Calculations on PtAlSi (F-43m) with DFT-r2SCAN yield a net magnetic moment μ of 0.00 Bohr magnetons per atom.
With DFT-PBEsol, we obtain for Zr on nitride planes Al·Al·Al·Al·Al·Ga·Ga·Ga·Ga·Ga on GaN at +0.5% strain, In in channel plane 4 (remark: planes in order from the GaN) a 2DEG sheet density of 13.4 10¹²/cm², an average Φ_B of 1.24 eV, a minimum rumpling of a nitride plane of 0.56 angstrom, a depth of the two-dimensional electron gas of 7.66 angstrom and an energy spacing of the quantised sub-bands of 0.952 eV.
Calculations on PbLiCl₃ (R3c) with r2SCAN+rVV10 yield an enthalpy of formation of -1.69 eV atom⁻¹.
With VASP (PBE, half hole), we obtain for the H₂P–Si(O)–Si–OH surface dimer under +0.5% strain an oxygen 1s binding-energy shift ΔE_B of -0.31 eV and a left-atom Si 2p BE shift of 0.50 eV.
With r2SCAN+rVV10, we obtain for AlSrSiH (P3m1) an enthalpy of formation of -0.54 eV atom⁻¹.
Calculations on Al2O3: α-Al2O3 with 1 Cl and 1 N added, and 3 O removed, structure e13791 with our DFT code (PBEsol) yield a total energy change from the initial state of -0.17 eV.
With DFT-PBE, we obtain for K2Zr3Se6 (C2/m) a net magnetic moment μ of 0.00 Bohr magnetons per atom.
With r2SCAN+rVV10, we obtain for Cs₃B₂C₆ (R3̄m) an enthalpy of formation of -0.09 eV atom⁻¹.
Calculations on ⅔ H + ⅓ CH3 on the C face of 3C-SiC(111) at −1% strain with our DFT code (r2SCAN) yield a surface ionization potential of 4.37 eV.
Calculations on H|Ge3Si2|H at −1% strain with 15×10¹² electrons per cm² with VASP (PBE, rigid bands) yield a bandgap Stark shift of 137 meV, a gate voltage V_g of 2.03 V and a capacitance-equivalent oxide thickness of 1.75 nm.
With DFT-r2SCAN, we obtain for V₂Si₂O₉ (P3m1) a clamped-ion permittivity ε_∞ computed with the r2SCAN functional of 2.61.
With DFT-r2SCAN, we obtain for Nb₂La₃N₆ (I4/mmm) a net magnetic moment μ of 0.00 Bohr magnetons per atom.
Calculations on Rh2SnGe (P21/c) with DFT-r2SCAN yield a density ρ of 9.77 g cm⁻³, an energy above the lowest-energy combination of other phases of -29 meV atom⁻¹, a cohesive energy (E_coh) of 5.06 eV atom⁻¹ and an electronic DOS g(E_F) of 0.36 per eV per atom.
Calculations on Sn₂Ni₃Sc₂ (P4̄m2) with DFT-r2SCAN yield a net magnetic moment μ of 0.00 Bohr magnetons per atom.
Experiment gives MoNiBa2O6 (Fm-3m) an ordered moment of 2.04 μB (for Ni, neutron powder diffraction). With r2SCAN+U, we obtain for double perovskite MoNiBa₂O₆ a largest atomic magnetic moment of 1.72 μB, a μ_0M of 0.00 T and an energy change from FM to the most stable non-FM ordering of -14 meV per magnetic atom.
With r2SCAN+rVV10, we obtain for ThO (Fm-3m) a V/N of 16.3 Å³/atom.